Calculated properties

At the LDA level, hexagonal CdSiSe2 [P-6m2] (-2% uniaxial strain parallel to [0001]) shows a density of states within about 0.2 eV of the Fermi energy of 0.297 states/eV per atom, an energy relative to the unstrained structure of 2.071 meV per atom and a stress along the uniaxial loading direction (positive for tension) of -1.122 GPa.
According to PBE, B2 BePd [Pm-3m] has a V/N of 11.3 Å³/atom. In experiments on BePd (Pm-3m), the volume is 11.13 Å³/atom (diffraction).
According to MACE-MPA-0 (machine-learned potential), monoclinic MnGaSe2Cl [P2/m] (remark: not the ground state) has a softest optical mode frequency at q = 0 (negative if unstable) of -65.18 cm⁻¹.
At the SevenNet-l3i5 (machine-learned potential) level, trigonal ScInGa2S6 [P-3m1] shows a softest optical mode frequency at q = 0 (negative if unstable) of -94.00 cm⁻¹.
According to SevenNet-0 (machine-learned potential), cubic CoRh2 [Fm-3m] has a polycrystalline longitudinal elastic wave velocity vl of 4.280 km/s, a speed of sound (shear waves, polycrystal) of 1.497 km/s and an elastic Debye temperature θD of 206.0 K.
At the MACE-MPA-0 (machine-learned potential) level, tetragonal NaBa4Bi3O [I4/mcm] (remark: without LO-TO splitting) shows a highest phonon wavenumber at q = 0 (without LO–TO splitting) of 281 cm⁻¹.
At the PBE level, orthorhombic Ti3Nb2WN6 [Cmmm] (remark: doubtful: it includes the strain energy of another functional's geometry) shows an E_form of -1.17 eV/atom.
At the PBEsol level, orthorhombic AgMnO2 [Cmcm] ((001) plane strained biaxially by +2%) (remark: doubtful) shows a density of states within about 0.2 eV of the Fermi energy of 0.152 states/eV per atom and a spin polarisation of the electronic states near the Fermi level of 79.96 %.
At the PBEsol level, cubic BaNbO3 shows a V/N of 13.9 Å³/atom. In the lab, BaNbO3 (Pm-3m) shows a volume of 13.18 Å³/atom (diffraction).
At the PW91 level, hexagonal Tl3Al [P-6m2] (pressurized to 0.5 GPa) shows a calculated band gap of 0.00 eV.
According to PBE, tetragonal Ba-122 has an E_form of -0.56 eV/atom.
According to PBEsol, cubic Cd3ZnS4 [P-43m] ((001) plane strained biaxially by +1%, remaining dimensions unchanged) (remark: doubtful) has an average high-frequency dielectric constant of 6.396.
At the PBE level, tetragonal Ga3Al2N5 [I-4m2] shows a V/N of 11.3 Å³/atom.
At the PBEsol level, tetragonal PbFBr [P4/nmm] shows a V/N of 21.6 Å³/atom. Experiment gives it a volume of 22.10 Å³/atom (diffraction).
At the PET-OMAD-S (machine-learned potential) level, cubic lead difluoride ((111) plane strained biaxially by +1.5%) shows an energy relative to the unstrained structure of 1.901 meV per atom and an average in-plane stress (tensile positive) of 1.180 GPa.
According to LDA, HfO2 [P42/nmc] (remark: doubtful: it includes the strain energy of another functional's geometry) has a ΔE (vs. Pca21 phase) of 21.70 meV per atom.
At the PBEsol level, orthorhombic MnFe2Co2 [Fmmm] ((001) plane strained biaxially by +2.25%) shows a lattice parameter a of 2.819 Å, a cell parameter along the b axis of 4.068 Å, a c of 19.48 Å, a crystallographic density Dx of 8.459 g/cm³, a mean nearest-neighbour distance of 2.401 Å and a minimum first-shell coordination distance d_min of Fe of 2.400 Å.
According to PET-OMat-S (machine-learned potential), trigonal Si3C2Ge [P3m1] has an incompressibility of 134 GPa.
At the PET-OMat-S (machine-learned potential) level, rhombohedral La2WTe6 [R-3] (pressurized to 1.5 GPa) shows a V/N of 30.3 Å³/atom.
According to SevenNet-l3i5 (machine-learned potential), rhombohedral Co3PtSi4 [R3] has a GH of 48.30 GPa, a Young's modulus (Voigt–Reuss–Hill average) of 135.3 GPa, an elastic stiffness coefficient c11 of 303.2 GPa, an elastic stiffness coefficient c12 of 189.8 GPa, an elastic stiffness coefficient c13 of 189.0 GPa and an elastic stiffness coefficient c33 of 311.7 GPa.
At the Stillinger-Weber (force field) level, trigonal Cd2HgSe3 [P3m1] shows a GH of 26.62 GPa, a Young's modulus (Voigt–Reuss–Hill average) of 68.38 GPa, an elastic stiffness coefficient c11 of 91.34 GPa, an elastic stiffness coefficient c12 of 35.09 GPa, an elastic stiffness coefficient c13 of 32.21 GPa and an elastic stiffness coefficient c33 of 94.26 GPa.
According to BLYP, trigonal CaTiO2Te [P3m1] (+4.5% shear deformation between [0001] and [1-100]) has a density of states within about 0.2 eV of the Fermi energy of 0.227 states/eV per atom.
According to PBEsol, infinite-layer CaCuO2 has a V/N of 11.5 Å³/atom.
According to PET-OMat-S (machine-learned potential), orthorhombic AuGa8Sb [C222] (remark: without LO-TO splitting) has a highest phonon wavenumber at q = 0 (without LO–TO splitting) of 173 cm⁻¹.